{"formula": "tetragonal silver aluminium telluride (AgAlTe2)", "sg": "P42/m", "experiment": "AgAlTe2 (I-42d): volume = 29.31 Å³/atom (diffraction)", "xc": "TPSS", "volume per atom [Å3/atom]": 38}
{"formula": "rhombohedral Sr2STe", "sg": "R-3m", "xc": "GGA-PBEsol", "volume per atom [Å3/atom]": 31}
{"formula": "cubic calcium metasilicate perovskite", "experiment": "CaSiO3 (P-1): volume = 12.18 Å³/atom (diffraction)", "xc": "r²SCAN", "volume per atom [Å3/atom]": 9}
{"formula": "tetragonal KCu2VO4", "sg": "I-42m", "xc": "SOGGA11", "volume per atom [Å3/atom]": 14}